Computed values

r²SCAN+U run on Li3MnO2F2 [Cmmm] finished: density ρ = 3.47 g cm⁻³, decomposition energy (negative if stable) = 34 meV/atom
r2SCAN run on ThHg2 [P63/mmc] finished: mean atomic volume = 26 Å³ per atom; vs measured: volume 25.12 Å³/atom (diffraction)
r²SCAN+U+rVV10 run on VCl4 [P2/m] (remark: the magnetic order is undecided) finished: maximum local magnetic moment = 1.02 μ_B, magnetization = 0.10 T, energy of the lowest non-ferromagnetic order relative to the ferromagnetic state = 0.0 meV per magnetic atom
r²SCAN+rVV10 run on K3BP2 [R-3m] finished: mean atomic volume = 28 Å³ per atom; vs measured: K3BP2 (C2/c): volume 29.20 Å³/atom (diffraction)